{"compound": "As1 Ga3 P2", "space_group": "P3m1", "system": "at 8 GPa", "method": "DFT-PBE", "calculated minimum vertical band gap [eV]": 1.670}
{"compound": "ZnLa2P2Te", "space_group": "P-6m2", "system": "-0.75% biaxial strain in the (0001) plane", "method": "PET-MAD-S 1.6 (machine-learned potential)", "energy relative to the unstrained structure [meV per atom]": 0.898, "mean in-plane stress σ∥ (positive = tensile) [GPa]": -0.565}
{"compound": "Ti3VSi8", "space_group": "Amm2", "method": "DFT-PBE", "remark": "doubtful: it includes the strain energy of another functional's geometry", "ΔEf [eV/atom]": -0.5}
{"compound": "Ge5Sn", "space_group": "I-4m2", "method": "DFT-PBEsol", "volume [Å3/atom]": 25}
{"compound": "Hf1 O8 Zr3", "space_group": "P4/mmm", "method": "SevenNet-0 (machine-learned potential)", "volume [Å3/atom]": 11}
{"compound": "Ag1 In2", "space_group": "P6/mmm", "method": "PET-OMAD-S (machine-learned potential)", "ΔEf [eV/atom]": 0.1}
{"compound": "Si5 Sn1", "space_group": "I-4m2", "method": "GFN1-xTB (tight binding)", "lowest q = 0 optical phonon frequency ν_opt (minus sign if imaginary) [cm-1]": 67.62}
{"compound": "nickel tungstate (NiWO4)", "space_group": "P2/c", "system": "-1.5% uniaxial strain along [001]", "method": "PBEsol+U", "net spin moment [μ_B/atom]": 0.3}
{"compound": "Ge3Si3N8", "space_group": "R3", "system": "+1% biaxial strain in the (0001) plane", "method": "DFT-PBE", "calculated electronic band gap [eV]": 2.6}
{"compound": "Ru4GeSi3", "space_group": "R3", "method": "DFT-PBE", "volume [Å3/atom]": 14}
{"compound": "O4 Si1 Sn1", "space_group": "Cmmm", "system": "on the lattice of SnGeO4", "method": "DFT-PBE", "average nearest-neighbor distance [Å]": 1.917, "average distance from the Si site to its 6 nearest neighbors [Å]": 1.904}
{"compound": "Ga4 S1 Se3", "space_group": "P3m1", "system": "+1% biaxial strain in the (0001) plane", "method": "optB86b-vdW", "mh* (harmonic average over directions) [m_e]": 0.211}
{"compound": "C1 Mn1 O2 Sr1", "space_group": "Pmmm", "method": "PET-OMat-S (machine-learned potential)", "B0 [GPa]": 115}
{"compound": "Mn1 Rb1 Sb1", "space_group": "P4/nmm", "system": "+3% biaxial strain in the (001) plane, other dimensions held", "method": "DFT-PBEsol", "largest atomic spin magnetic moment [Bohr magnetons]": 3.843, "mean in-plane stress σ∥ (positive = tensile) [GPa]": 1.575, "experimental value": "unstrained Mn1 Rb1 Sb1 (P4/nmm): ordered moment = 4.22 μB (for Mn, at 9.9 K, by neutron diffraction)"}
{"compound": "Ga1 N1 Ni3", "space_group": "Pm-3m", "method": "DFT (r2SCAN)", "calculated electronic band gap [eV]": 0.0}
{"compound": "ZnTe", "space_group": "F-43m", "system": "+0.5% biaxial strain in the (001) plane", "method": "bond-order (force field)", "energy relative to the unstrained structure [meV per atom]": 0.271, "mean in-plane stress σ∥ (positive = tensile) [GPa]": 0.320}
{"compound": "Al1 O6 Sc2 Y1", "space_group": "R3", "method": "MACE-MPA-0 (machine-learned potential)", "lowest q = 0 optical phonon frequency ν_opt (minus sign if imaginary) [cm-1]": 161.5}
{"compound": "Al3 Ga2 In1 Sb6", "space_group": "Cm", "method": "DFT-PBEsol", "average distance from the Sb site to its 4 nearest neighbors [Å]": 2.689}
{"compound": "Bi4 Ge1 Te7", "space_group": "P-3m1", "method": "rVV10", "density [g/cm^3]": 7.171, "average nearest-neighbor distance [Å]": 3.122, "unit-cell edge length a [Å]": 4.458, "lattice parameter c [Å]": 24.24, "average distance from the Bi site to its 6 nearest neighbors [Å]": 3.216, "experimental value": "density = 7.638 g/cm³ (trigonal, calculated from X-ray cell), a = 4.356, c = 23.928 Å (powder X-ray diffraction)"}
{"compound": "Ag1 Al2 Cu1", "space_group": "P-3m1", "method": "EAM (force field)", "volume [Å3/atom]": 18}
{"compound": "Ag1 Au2 In1", "space_group": "F-43m", "method": "DFT (r2SCAN)", "N(E) within ~0.2 eV of EF [states/eV per atom]": 0.262, "mean Fermi velocity ⟨vF⟩ [10⁵ m/s]": 13.71}
{"compound": "Ag1 Cu2 Pt1", "space_group": "R-3m", "system": "-0.8% uniaxial strain along [0001]", "method": "EAM (force field)", "energy relative to the unstrained structure [meV per atom]": 0.478, "uniaxial tensile stress (negative in compression) [GPa]": -1.388}
{"compound": "O6 Si1 Sn1 Zn2", "space_group": "R3", "system": "+2.4% biaxial strain in the (0001) plane", "method": "GLLB-SC", "calculated minimum vertical band gap [eV]": 4.169}
{"compound": "Cs1 F6 Fe1 Sc1", "space_group": "Imma", "method": "DFT (r2SCAN)", "net spin moment [μ_B/atom]": 0.0}